Crystal  Space group  Case  Method  Result  lab value
CdHg₂Te₃  C2, #5  gallium-on-mercury substitution, site fraction 1/8  r²SCAN  cell parameter a 7.817 Å; unit-cell edge length b 4.689 Å; cell length c 10.63 Å; average of the 2 shortest interatomic distances from the doping site 2.657 Å; ΔV/V (per-atom volumes) -1.518 %  -
Al₇As₃P₄  R3m, #160  tin-on-phosphorus substitution (site 1 of 4), dopant: Sn, 25%  PBE  cell parameter a 3.985 Å; cell length c 70.62 Å; average of the 4 shortest interatomic distances from the doping site 2.698 Å; ΔV/V (per-atom volumes) 5.247 %  -
GeHf₂O₈Si  C2, #5  -  PBE  cell parameter a 6.828 Å; unit-cell edge length b 10.59 Å; cell length c 4.828 Å  -
nitratine (sodium nitrate)  R3̄c, #167  magnesium-on-sodium substitution, site fraction 1/8  PBEsol  cell parameter a 5.021 Å; cell length c 16.44 Å; average of the 6 shortest interatomic distances from the doping site 2.112 Å; ΔV/V (per-atom volumes) -3.582 %  -
B2 CoAl  Pm-3m  -  PBEsol  cell parameter a 2.830 Å; ρ_calc 6.296 g/cm^3; avg. NN distance r_NN 2.451 Å; shortest interatomic distance d_min 2.451 Å  a = 2.88 Å (β, B2, CsCl type, phase in Co-Al-W alloys), density = 6.14 g/cm³ (B2, from lattice parameters)
AlCdInO₄  R3m, #160  tin-on-aluminum substitution, site fraction 1/4  PBEsol  cell parameter a 3.366 Å; cell length c 27.32 Å; average of the 5 shortest interatomic distances from the doping site 2.040 Å; ΔV/V (per-atom volumes) 3.986 %  -
As₂GaIn₂Sb  P3m1, #156  -  PBEsol  cell parameter a 4.309 Å; cell length c 10.63 Å  -
Ge₃N₄ (germanium nitride)  I4̄3d, #220  -  PBE  cell parameter a 6.878 Å  -
ordered Ge₀.₃Si₀.₇  Imm2, #44  arsenic-on-silicon substitution (site 2 of 4), dopant: As, 2.86%  PBEsol  cell parameter a 3.899 Å; unit-cell edge length b 19.50 Å; cell length c 5.498 Å; average of the 4 shortest interatomic distances from the doping site 2.463 Å; ΔV/V (per-atom volumes) 0.007 %  -
FeVTe4  P-6m2  -  rev-vdW-DF2  cell parameter a 3.582 Å; cell length c 13.09 Å  -
CaSb₂Zn₂  P3̄m1, #164  -  PBEsol  cell parameter a 4.418 Å; cell length c 7.341 Å  a = 4.434, c = 7.449 Å (trigonal CaAl2Si2 type, 173 K, single crystal x-ray diffraction)
TaC (tantalum carbide)  I4/mmm, #139  -  PBE  cell parameter a 3.166 Å; cell length c 4.482 Å; ρ_calc 14.27 g/cm^3; avg. NN distance r_NN 2.239 Å; Ta–neighbour distance averaged over the 6 closest atoms 2.239 Å  TaC (rock salt, Fm-3m): density = 14800 kg/m³
zinc-blende GaN  F-43m  -  PBE  cell parameter a 4.549 Å; ρ_calc 5.907 g/cm^3; avg. NN distance r_NN 1.970 Å; Ga–neighbour distance averaged over the 4 closest atoms 1.970 Å  a = 4.503 Å (zinc blende, grown on cubic substrate), density = 6.095 g/cm³ (zincblende)
fcc gold  -  -  PBEsol  cell parameter a 4.080 Å; ρ_calc 19.27 g/cm^3; avg. NN distance r_NN 2.885 Å; shortest interatomic distance d_min 2.885 Å  a = 4.08 Å (fcc), density = 19.302 g/cm³ (calculated from unit cell, X-ray)
Pt₂Si (diplatinum silicide)  P31m, #157  silver-on-platinum substitution (11-fold site), site fraction 1/18  PBEsol  cell parameter a 6.453 Å; cell length c 3.589 Å; average of the 11 shortest interatomic distances from the doping site 2.825 Å; ΔV/V (per-atom volumes) 0.401 %  -
Nb6BiSb  Pm-3  Cd substituting for Sb, 1 in 4  PBEsol  cell parameter a 5.270 Å; average of the 12 shortest interatomic distances from the doping site 2.948 Å; ΔV/V (per-atom volumes) 0.184 %  -
InAlPAs  Pmm2  -  PBEsol  cell parameter a 4.077 Å; unit-cell edge length b 4.086 Å; cell length c 17.30 Å  -
BiInNi₃  P6̄m2, #187  -  PBE  cell parameter a 4.321 Å; cell length c 5.208 Å  -
HfZr5N6  C2/m  -  PBEsol  cell parameter a 5.565 Å; unit-cell edge length b 9.644 Å; cell length c 5.563 Å; ρ_calc 8.478 g/cm^3; avg. NN distance r_NN 2.251 Å; lattice parameter β (conventional cell) 109.5 deg  -
AgPSTe  Cc, #9  arsenic-on-sulfur substitution (next to 2 P), dopant: As, 25%  PBEsol  cell parameter a 13.10 Å; unit-cell edge length b 4.195 Å; cell length c 12.80 Å; average of the 2 shortest interatomic distances from the doping site 2.367 Å; ΔV/V (per-atom volumes) -3.527 %  -
ordered Zr₀.₅Hf₀.₅O₂  P2₁/m, #11  -  PBEsol  cell parameter a 5.783 Å; unit-cell edge length b 3.445 Å; cell length c 7.355 Å; ρ_calc 8.036 g/cm^3; avg. NN distance r_NN 2.063 Å; lattice parameter β (conventional cell) 109.7 deg  -
CsIO₃ (cesium iodate)  R3m, #160  nitrogen-on-oxygen substitution, site fraction 1/27  r²SCAN  cell parameter a 6.648 Å; cell length c 8.120 Å; average nearest-neighbor distance at the doped site 1.911 Å; ΔV/V (per-atom volumes) 0.446 %  -
4H-SnS2  P63mc  -  PBE+D3(BJ)  cell parameter a 3.672 Å; cell length c 11.63 Å; ρ_calc 4.469 g/cm^3; avg. NN distance r_NN 2.586 Å; average layer spacing d_avg 5.817 Å  a = 3.65, c = 11.8 Å (berndtite-4H); SnS2 (berndtite, P-3m1): density = 4.5 g/cm³ (synthetic)
Al₃As₂P  P3m1, #156  iron-on-aluminum substitution (next to 3 As and 1 P), site fraction 1/12  r²SCAN  cell parameter a 3.963 Å; cell length c 9.707 Å; average of the 4 shortest interatomic distances from the doping site 2.408 Å; ΔV/V (per-atom volumes) -0.177 %  -
CN₃Nb₄  Cmmm, #65  -  PBEsol  cell parameter a 6.233 Å; unit-cell edge length b 8.800 Å; cell length c 3.107 Å  -
Al₄Cu₂NiRu  Cmmm, #65  palladium-on-copper substitution, dopant: Pd, 12.5%  PBE  cell parameter a 5.842 Å; unit-cell edge length b 8.507 Å; cell length c 4.229 Å; average of the 14 shortest interatomic distances from the doping site 2.758 Å; ΔV/V (per-atom volumes) 0.596 %  -
ordered Sn₀.₇₅Ge₀.₂₅O₂  Immm, #71  gallium-on-tin substitution (site 1 of 2), site fraction 1/6  PBEsol  cell parameter a 6.214 Å; unit-cell edge length b 6.593 Å; cell length c 6.634 Å; average of the 6 shortest interatomic distances from the doping site 2.007 Å; ΔV/V (per-atom volumes) -1.629 %  -
Bi₃SbTe₆  -  iodine-on-tellurium substitution (site 3 of 6) in a sheet, site fraction 1/12  PBE  cell parameter a 4.493 Å; unit-cell edge length b 7.679 Å; geometric thickness (center to center of the outermost atoms) 7.541 Å; average of the 6 shortest interatomic distances from the doping site 3.382 Å; areal strain based on area per atom 2.991 %  -
AsGa₂N  P3m1, #156  -  PBE  cell parameter a 3.625 Å; cell length c 6.099 Å; ρ_calc 5.464 g/cm^3; avg. NN distance r_NN 2.116 Å; N–neighbour distance averaged over the 4 closest atoms 2.109 Å  -
PbSi5Ge6  P3m1  -  PBE  cell parameter a 4.041 Å; cell length c 20.10 Å  -
AlGa₂InO₆  R3, #146  tin-on-indium substitution, site fraction 1/4  PBEsol  cell parameter a 5.107 Å; cell length c 13.51 Å; average of the 6 shortest interatomic distances from the doping site 2.162 Å; ΔV/V (per-atom volumes) 0.945 %  -
O₆RuSr₂Ti  P4/mmm, #123  nitrogen-on-oxygen substitution (next to 2 Ru), dopant: N, 16.7%  PBE  cell parameter a 5.661 Å; cell length c 3.816 Å; average of the 2 shortest interatomic distances from the doping site 1.908 Å; ΔV/V (per-atom volumes) -0.034 %  -